Simulation summary

Formula; Symmetry; Case; experimental value; Theory; Result
PbAu2Mg; P6_3/mmc, hexagonal; -; -; r2SCAN meta-GGA; magnetization M 0.00 μ_B/atom
Co2FeMn4; P4/nmm, tetragonal; -; -; r2SCAN meta-GGA; "mass density 7.36 g/cm3; cohesive energy (E_coh) 4.02 eV/atom; DOS at the Fermi level 0.44 per eV per atom"
NbTlSe2; P-6m2, hexagonal; -; -; r2SCAN meta-GGA; "modulus of elasticity in shear 33 GPa; modulus of elasticity 83 GPa"
LaI3; I4/m, tetragonal; -; -; r2SCAN meta-GGA; V/N 52.5 Å³/atom
NaSbO3; Fddd, orthorhombic; -; NaSbO3 (R-3): volume 12.92 Å³/atom (diffraction); HSE06 hybrid DFT; V/N 13.1 Å³/atom
VMnKO4; Pc, monoclinic; -; VMnKO4 (P21/c): volume 14.10 Å³/atom (293 K, diffraction); r2SCAN+U; V/N 18.8 Å³/atom
Mn2ZnMgO4; Pm, monoclinic; -; -; r2SCAN+U; "largest atomic magnetic moment 4.01 Bohr magnetons; net magnetization 0.00 T; E(lowest non-FM order) − E(FM) -87.3 meV per magnetic atom"
CoICl; I2_12_12_1, orthorhombic; -; -; a study of an altermagnet's splitting in HSE06 (with r2SCAN's k-mesh correction); mean AM spin splitting at the HSE06 level 0.055 eV
Li3BO3; P2_1/c, monoclinic; -; -; r2SCAN+rVV10; magnetization M 0.00 μ_B/atom
Ni3PbS2; R-3m, rhombohedral; -; -; r2SCAN meta-GGA; magnetization M 0.00 μ_B/atom
CoCrO5P; C2/c, monoclinic; element: Co; -; PBEsol+U+V (U and V by linear response); maximum atomic moment m_max within PBEsol+U+V 2.62 Bohr magnetons
ZnEu2O2Cl4; P-4m2, tetragonal; -; -; r2SCAN meta-GGA; "mass density 4.74 g/cm3; formation energy with respect to competing phases 21 meV/atom; cohesive energy (E_coh) 4.22 eV/atom; DOS at the Fermi level 0.17 per eV per atom"